First-principles data

| compound | space group | system | method | remark | result | lab value |
|---|---|---|---|---|---|---|
| trigonal B₂F₈Mg | P3̄m1, trigonal | - | PBE+D3(BJ) | - | lattice constant a 5.150 Å; density 2.452 g/cm³; mean distance to the nearest neighbour 1.457 Å | - |
| cubic MnRu₂Si | Fm3̄m, cubic | on the lattice of MnCo2Si | GGA-PBE | - | magnetic moment 0.7 μB/atom | - |
| monoclinic O₄SiSn | P2, monoclinic | -1.2% biaxial strain in the (100) plane | GGA-PBEsol | - | energy relative to the unstrained cell 0.986 meV/atom; mean in-plane stress, positive in tension -0.629 GPa | - |
| monoclinic Al₂GaInN₄ | Pm, monoclinic | +1.5% shear strain between [001] and [010] | HSE06@PBE | - | calculated smallest direct gap 2.727 eV | - |
| TaNbN2 | P-6m2 | +2% biaxial strain in the (11-20) plane | PET-MAD-S 1.6 (machine-learned potential) | - | lowest optical phonon at the zone centre (negative if imaginary) 142.3 cm⁻¹ | - |
| Zr2TiSiO8 | I-4m2 | - | TASK | - | calculated smallest direct gap 4.530 eV | - |
| cubic Al₃As₄Ga | P4̄3m, cubic | -1.5% biaxial strain in the (111) plane | GGA-PBEsol | - | calculated smallest direct gap 1.139 eV | unstrained Ga0.25Al0.75As (alloy, F-43m): smallest direct gap 2.42 eV (300 K, Schottky barrier photoresponse) |
| antiferrodistortive O₃SrTi | - | -3% biaxial strain in the (001) plane, other dimensions held | MACE-MPA-0+D3(BJ) (machine-learned potential) | without LO-TO splitting | highest zone-center phonon 895 cm-1 | unstrained O3SrTi (cubic perovskite, Pm-3m): highest zone-centre phonon 546 cm⁻¹ (earlier experimental reports) |
| trigonal CGeSiSn | P3m1, trigonal | at 1 GPa | rev-vdW-DF2 | - | lattice constant a 3.338 Å; lattice constant c 15.07 Å; density 5.284 g/cm³; mean distance to the nearest neighbour 2.172 Å; shortest distance from C to its first shell of neighbours 1.896 Å; longest distance from C to its first shell of neighbours 2.101 Å | - |
| tetragonal FeGa₂Ru | P4/mmm, tetragonal | at 6 GPa | DFT-LDA | doubtful | largest spin moment on one atom 0.585 μB | - |
| trigonal Al₂In₂PSb₃ | P3m1, trigonal | - | PET-OMAD-S (machine-learned potential) | - | lowest optical phonon at the zone centre (negative if imaginary) 33.17 cm⁻¹ | - |
| rhombohedral BiLi₆NaO₆ | R3̄m, rhombohedral | - | GGA-PBE | - | electron effective mass 0.47 m_e | - |
| Mg3Cd4O7 | R3m | - | MACE-MPA-0 (machine-learned potential) | - | formation energy -1.8 eV/atom | - |
| rhombohedral GeN₂Zn | R3m, rhombohedral | - | PW91 | - | lowest optical phonon at the zone centre (negative if imaginary) 119.4 cm⁻¹ | - |
| cubic AgAlCaLi | F4̄3m, cubic | - | PET-OMAD-S (machine-learned potential) | - | shear modulus (Hill average) 11.27 GPa; Young's modulus (Hill average) 31.24 GPa; elastic constant C11 54.63 GPa; elastic constant C12 41.12 GPa; elastic constant C44 15.88 GPa; Poisson's ratio (Hill average) 0.386 | - |
| rhombohedral AlIn₄Sb₅ | R3m, rhombohedral | - | r²SCAN | - | hole mass (harmonic mean over directions) 0.068 m_e | - |
| tetragonal AgCl₂Na | P4/mmm, tetragonal | +1.6% biaxial strain in the (110) plane | GGA-PBE | - | volume 23 Å³/atom | - |
| cubic HV | Fm3̄m, cubic | on the lattice of NiH | GGA-PBEsol | - | density of states within about 0.2 eV of the Fermi level 0.673 states/eV per atom; mean Fermi velocity 3.731 10⁵ m/s; elastic constant C11 408.7 GPa; elastic constant C12 421.8 GPa; elastic constant C44 -63.15 GPa | - |
| La2YAl3O9 | Cmmm | +0.8% biaxial strain in the (001) plane | GGA-PBEsol | - | calculated band gap 3.0 eV | - |
| TaWSe4 | C2/m | +3% uniaxial strain along [001] | optB88-vdW | doubtful | density of states within about 0.4 eV of the Fermi level 0.458 states/eV per atom | - |
| tetragonal TaTe₈W | P422, tetragonal | -1.5% uniaxial strain along [001] | GGA-PBE | - | density of states within about 0.2 eV of the Fermi level 0.409 states/eV per atom; energy relative to the unstrained cell 2.193 meV/atom; uniaxial stress, positive in tension -1.371 GPa | - |
| B2 TiPd | Pm-3m | - | SCAN | doubtful: it includes the strain energy of another functional's geometry | formation energy -0.6 eV/atom | - |
| monoclinic F₆FeLiY | Cc, monoclinic | - | PBE+U | - | calculated gap between filled and empty bands at the mesh's k-points, which can be wider than the band gap (0 if under 0.1 eV) 4.20 eV | - |
| 8H-SZn | P6₃mc, hexagonal | +4.5% uniaxial strain along [0001] | GGA-PBE | - | volume 21 Å³/atom | unstrained SZn (8-layer polytype, P63mc): volume 19.71 Å³/atom (diffraction) |
| Mo₂S₃Te | - | 2D sheet, -3% biaxial strain in its plane | Stillinger-Weber (force field) | - | energy relative to the unstrained cell 21.43 meV/atom; mean in-plane stress, positive in tension -4.083 N/m | - |
| rock-salt SeSn | - | - | GGA-PBE | - | bulk modulus 49 GPa | SeSn (alpha-SeSn, GeS type, orthorhombic Pnma): bulk modulus 31.1 GPa (synchrotron powder XRD in DAC) |
| YAlN2 | P4/mmm | - | LAK | - | volume 12 Å³/atom | - |
| Li2HfWS6 | R3 | - | HSE06@PBE | - | calculated smallest direct gap 1.574 eV | - |
| MgCd2HgSe4 | Pmm2 | -1.5% uniaxial strain along [010] | HSE06@PBE | - | calculated band gap 1.2 eV | - |
| ZrMoN2 | P-6m2 | +1% biaxial strain in the (0001) plane | r²SCAN | - | density of states within about 0.2 eV of the Fermi level 0.483 states/eV per atom; mean Fermi velocity 2.835 10⁵ m/s | - |
| tetragonal La₂O₆RuSc | I4/m, tetragonal | - | GGA-PBE | - | density of states within about 0.2 eV of the Fermi level 0.414 states/eV per atom; spin polarisation near the Fermi level -96.66 %; largest spin moment on one atom 0.816 μB | - |
| rhombohedral Al₂BIn₂N₅ | R3m, rhombohedral | at 12 GPa | PET-OMat-S (machine-learned potential) | - | volume 11 Å³/atom | - |